Task: estimate the r2SCAN meta-GGA result for ScInGaNiO6 [R3, #146].
Answer: V/N 10.7 Å³ per atom

Q: What does r²SCAN+D4 give for C5H3ClN2O2 [P1]?
A: The V/N is 11.3 Å³ per atom.
Measurements on it find a volume of 11.50 Å³/atom (100 K, diffraction).

Q: What does DFT (PBEsol) give for CrAu2 [I4/mmm] (+2.4% uniaxial strain along [001])?
A: The V/N is 16.3 Å³ per atom.

Q: What does HSE06 hybrid DFT give for Pd4Ag5 [Immm]?
A: The V/N is 16.4 Å³ per atom.

Q: What does DFT (PBEsol) give for ordered Ge0.875Sn0.125 [P-43m, #215]?
A: The V/N is 24.3 Å³ per atom.

Q: What does r2SCAN meta-GGA give for Ga7N3As4 [R3m] (at 16 GPa)?
A: The V/N is 15.4 Å³ per atom.

Task: estimate the PBEsol+D3(BJ) result for strontium digallide [P6/mmm, #191].
Answer: V/N 24.2 Å³ per atom

Task: estimate the r2SCAN meta-GGA result for Ta5Sb [P-62m, #189].
Answer: V/N 18.7 Å³ per atom

Q: What does HSE12 give for Sn5Ge6C [Pm]?
A: The V/N is 25.1 Å³ per atom.

Task: estimate the DFT (PBEsol) result for Ti4CoPd [P4/mmm, #123].
Answer: V/N 14.6 Å³ per atom

Task: estimate the HSE06 hybrid DFT result for Hf4Zr4Mo3WIr4 [P-43m] (+1.5% biaxial strain in the (001) plane).
Answer: V/N 18.0 Å³ per atom

Task: estimate the r2SCAN meta-GGA result for InGeP [P63mc, #186] (remark: doubtful).
Answer: V/N 21.9 Å³ per atom